crystal	space group	system	theory	remark	result	lab value
C₆H₁₄N₄O₄Te₂	P1̄, no. 2	at 2 GPa	r2SCAN+D3(BJ)	-	first-shell O bond distance (max.) 1.441 Å; relative volume change -14.72 %	-
Fe1 Ir2	P3̄m1, no. 164	spins parallel	DFT (PBEsol)	-	maximum site-projected spin moment 2.278 μB; density of electronic states g(E) within roughly 0.4 eV on either side of the Fermi level 1.081 states/eV per atom; DOS spin polarization near EF -0.53 %	-
Ag2 Al1 In1 S1 Te3	P1, no. 1	-	DFT (PBEsol)	-	formation enthalpy -0.32 eV atom⁻¹	-
Mo2 Se8 Ti1 W1	P3m1, no. 156	+2.4% uniaxial strain along [11-20]	optB86b-vdW	-	density of electronic states g(E) within roughly 0.4 eV on either side of the Fermi level 0.181 states/eV per atom	-
Fe4 Mn1 V5	P4/mmm, no. 123	-	r2SCAN meta-GGA	doubtful	density of electronic states g(E) within roughly 0.2 eV on either side of the Fermi level 0.650 states/eV per atom; DOS spin polarization near EF 32.79 %; Voigt–Reuss–Hill shear modulus 99.59 GPa; aggregate Young's modulus Y (VRH) 230.2 GPa; elastic constant C11 237.6 GPa; elastic constant C12 50.05 GPa	-
CoNiAgCu	Pmm2	+0.5% uniaxial strain along [001]	r2SCAN meta-GGA	-	net spin moment 0.64 μB/atom	-
CuMoF6	R-3	-	AM05	-	density of electronic states g(E) within roughly 0.2 eV on either side of the Fermi level 0.766 states/eV per atom; DOS spin polarization near EF 100 %; maximum site-projected spin moment 0.951 μB	-
Cd1 La2 Mn1 O6	R3̄, no. 148	-	B3LYP	-	net spin moment 0.30 μB/atom	-
Hf3 In2	R3̄m, no. 166	at 1 GPa	DFT-LDA	-	density of electronic states g(E) within roughly 0.2 eV on either side of the Fermi level 0.938 states/eV per atom	-
B1 Li1 Se2	I4̄2d, no. 122	-1% uniaxial strain along [001]	DFT (PBEsol)	-	hole conductivity effective mass (directional harmonic mean) 0.362 m_0; median energy of optical transitions 5.758 eV; E(ε) − E(0) 0.223 meV atom⁻¹; uniaxial tensile stress (negative in compression) -0.305 GPa	-
Pt1 Te4 Ti1	P2/m, no. 10	at 1.5 GPa	rev-vdW-DF2	-	cell volume per atom 25.8 Å³/atom	-
C₃H₆N₈	P1̄, no. 2	-	rVV10	-	cell volume per atom 8.5 Å³/atom	volume 8.57 Å³/atom (150 K, diffraction)
Co1 Cu1 Ti1	I4mm, no. 107	-	r2SCAN meta-GGA	-	lattice parameter along the a axis 3.067 Å; cell parameter along the c axis 8.132 Å; theoretical density 7.395 g/cc; average nearest-neighbor distance ⟨dNN⟩ 2.527 Å; distance from copper to the closest atom in its first coordination shell 2.556 Å; first-shell Cu bond distance (max.) 2.714 Å	-
V3MoC4	Imma	-	HISS	-	density of electronic states g(E) within roughly 0.4 eV on either side of the Fermi level 0.411 states/eV per atom	-
InGa6As5Sb2	Imm2	-	DFT (PBEsol)	-	formation enthalpy -0.21 eV atom⁻¹	-
Cd1 I1 P1	Cmcm, no. 63	-	rMGGAC	-	density of electronic states g(E) within roughly 0.2 eV on either side of the Fermi level 0.167 states/eV per atom	-